Rh (Fm-3m); DFT-PBE; Poisson's ratio (Hill): 0.251; longitudinal wave velocity of the polycrystalline aggregate: 6.163 km s⁻¹; transverse elastic wave velocity in the polycrystal: 3.553 km s⁻¹; Debye temperature (elastic): 486.7 K; vs lab value: Poisson's ratio 0.27, longitudinal speed of sound 6 km/s (polycrystal), transverse speed of sound 3470 m/s, or 3.47 km/s, Debye temperature 480 K (low-temperature value)
magnesium sulfide (F-43m, cubic); DFT (LDA); Poisson's ratio (Hill): 0.363; longitudinal wave velocity of the polycrystalline aggregate: 6.393 km s⁻¹; transverse elastic wave velocity in the polycrystal: 2.964 km s⁻¹; Debye temperature (elastic): 355.0 K
Cd3HgTe4 (P-43m, cubic); DFT-PBEsol; Poisson's ratio (Hill): 0.346; longitudinal wave velocity of the polycrystalline aggregate: 3.101 km s⁻¹; transverse elastic wave velocity in the polycrystal: 1.504 km s⁻¹; Debye temperature (elastic): 155.3 K
cubic germanium telluride; DFT-r2SCAN; Poisson's ratio (Hill): 0.164; longitudinal wave velocity of the polycrystalline aggregate: 4.224 km s⁻¹; transverse elastic wave velocity in the polycrystal: 2.678 km s⁻¹; Debye temperature (elastic): 293.7 K; vs lab value: GeTe (R3m): Poisson's ratio 0.27 (resonant ultrasound spectroscopy at room temperature), longitudinal speed of sound 3437 m/s, transverse speed of sound 1.8 km/s (polycrystal, resonant ultrasound spectroscopy), Debye temperature 166 K (calorimetric, from liquid-helium-range heat capacity)
double perovskite Cs2InBiBr6; DFT-PBE; Poisson's ratio (Hill): 0.342; longitudinal wave velocity of the polycrystalline aggregate: 2.618 km s⁻¹; transverse elastic wave velocity in the polycrystal: 1.283 km s⁻¹; Debye temperature (elastic): 124.1 K
cubic perovskite lead metastannate; DFT-r2SCAN; Poisson's ratio (Hill): 0.274; longitudinal wave velocity of the polycrystalline aggregate: 5.732 km s⁻¹; transverse elastic wave velocity in the polycrystal: 3.200 km s⁻¹; Debye temperature (elastic): 446.1 K
scandium nitride (Fm-3m, cubic), on the lattice of NbN; AM05; Poisson's ratio (Hill): 0.210; longitudinal wave velocity of the polycrystalline aggregate: 10.60 km s⁻¹; transverse elastic wave velocity in the polycrystal: 6.423 km s⁻¹; Debye temperature (elastic): 963.8 K; vs lab value: unstrained ScN (Fm-3m): Debye temperature 721 K
Sc3PbC (Pm-3m); DFT-PBEsol; Poisson's ratio (Hill): 0.186; longitudinal wave velocity of the polycrystalline aggregate: 5.815 km s⁻¹; transverse elastic wave velocity in the polycrystal: 3.611 km s⁻¹; Debye temperature (elastic): 449.9 K
indium fluoride (Pm-3m, cubic); BLYP; Poisson's ratio (Hill): 0.330
diamond cubic silicon (Fd-3m, cubic); WC; Poisson's ratio (Hill): 0.231; Vickers hardness HV from an empirical formula: 9.290 GPa; longitudinal wave velocity of the polycrystalline aggregate: 8.710 km s⁻¹; transverse elastic wave velocity in the polycrystal: 5.149 km s⁻¹; Debye temperature (elastic): 624.6 K; vs lab value: Poisson's ratio 0.223 (isotropic aggregate from single-crystal elastic data), Knoop hardness 1150 kgf/mm² (diamond, 300 K), longitudinal speed of sound 8600 m/s, transverse speed of sound 5.34 km/s, Debye temperature 647 K (diamond, 0 K)
vacancy-ordered double perovskite rubidium hexabromoplatinate; DFT-PBE; Poisson's ratio (Hill): 0.277; longitudinal wave velocity of the polycrystalline aggregate: 1.925 km s⁻¹; transverse elastic wave velocity in the polycrystal: 1.070 km s⁻¹; Debye temperature (elastic): 109.0 K
CSi7 (P-43m, cubic); DFT (LDA); Poisson's ratio (Hill): 0.224; Vickers hardness HV from an empirical formula: 11.71 GPa; longitudinal wave velocity of the polycrystalline aggregate: 9.179 km s⁻¹; transverse elastic wave velocity in the polycrystal: 5.476 km s⁻¹; Debye temperature (elastic): 705.3 K
cubic perovskite BaMoO3; DFT-PBE; Poisson's ratio (Hill): 0.275; longitudinal wave velocity of the polycrystalline aggregate: 6.574 km s⁻¹; transverse elastic wave velocity in the polycrystal: 3.665 km s⁻¹; Debye temperature (elastic): 511.0 K
Tl2WCl6 (Fm-3m, cubic); DFT-PBEsol; Poisson's ratio (Hill): 0.316; longitudinal wave velocity of the polycrystalline aggregate: 2.460 km s⁻¹; transverse elastic wave velocity in the polycrystal: 1.276 km s⁻¹; Debye temperature (elastic): 145.3 K
C15 ZrV2 (Fd-3m, cubic); DFT-PBEsol; Poisson's ratio (Hill): 0.457; longitudinal wave velocity of the polycrystalline aggregate: 5.019 km s⁻¹; transverse elastic wave velocity in the polycrystal: 1.418 km s⁻¹; Debye temperature (elastic): 191.4 K; vs lab value: Debye temperature 219 K (Laves phase, calorimetric)
SC16 aluminum arsenide; r²SCAN+D3(BJ); Poisson's ratio (Hill): 0.227; Vickers hardness HV from an empirical formula: 7.732 GPa; longitudinal wave velocity of the polycrystalline aggregate: 5.967 km s⁻¹; transverse elastic wave velocity in the polycrystal: 3.548 km s⁻¹; Debye temperature (elastic): 425.3 K; vs lab value: AlAs (F-43m): Poisson's ratio 0.27, longitudinal speed of sound 5.7 km/s (approximate, derived from GaAs/AlAs superlattice line frequencies with elastic model, along growth axis, Raman folded acoustic phonons); AlAs (sphalerite, F-43m): Debye temperature 417 K; AlAs (zincblende, F-43m): Vickers hardness 5 GPa
Cd2Ta2O7 (Fd-3m); DFT-PBEsol; Poisson's ratio (Hill): 0.278; longitudinal wave velocity of the polycrystalline aggregate: 5.855 km s⁻¹; transverse elastic wave velocity in the polycrystal: 3.246 km s⁻¹; Debye temperature (elastic): 460.7 K
Ba2YbSbO6 (Fm-3m, cubic); DFT-PBE; Poisson's ratio (Hill): 0.237; longitudinal wave velocity of the polycrystalline aggregate: 5.832 km s⁻¹; transverse elastic wave velocity in the polycrystal: 3.425 km s⁻¹; Debye temperature (elastic): 457.7 K
InAlO3 (Pm-3m); DFT-PBE; Poisson's ratio (Hill): 0.303; longitudinal wave velocity of the polycrystalline aggregate: 6.868 km s⁻¹; transverse elastic wave velocity in the polycrystal: 3.651 km s⁻¹; Debye temperature (elastic): 558.7 K
CdF2 (Fm-3m), on the lattice of HgF2; DFT-PBE; Poisson's ratio (Hill): 0.390; vs lab value: unstrained CdF2 (fluorite, Fm-3m): Poisson's ratio 0.358 (295 K, Hill average of single-crystal constants, ultrasonic pulse)
perovskite thallium manganese fluoride, on the lattice of KMnF3; DFT-PBE; Poisson's ratio (Hill): 0.347; longitudinal wave velocity of the polycrystalline aggregate: 4.032 km s⁻¹; transverse elastic wave velocity in the polycrystal: 1.949 km s⁻¹; Debye temperature (elastic): 262.6 K
Mg3Hg (Pm-3m); DFT-PBEsol; Poisson's ratio (Hill): 0.318; longitudinal wave velocity of the polycrystalline aggregate: 3.642 km s⁻¹; transverse elastic wave velocity in the polycrystal: 1.883 km s⁻¹; Debye temperature (elastic): 228.8 K
antifluorite dimagnesium carbide; DFT (LDA); Poisson's ratio (Hill): 0.164; longitudinal wave velocity of the polycrystalline aggregate: 9.246 km s⁻¹; transverse elastic wave velocity in the polycrystal: 5.863 km s⁻¹; Debye temperature (elastic): 819.0 K
cubic RbGeBr3 (Pm-3m); DFT-PBE; Poisson's ratio (Hill): 0.279; longitudinal wave velocity of the polycrystalline aggregate: 3.189 km s⁻¹; transverse elastic wave velocity in the polycrystal: 1.764 km s⁻¹; Debye temperature (elastic): 179.9 K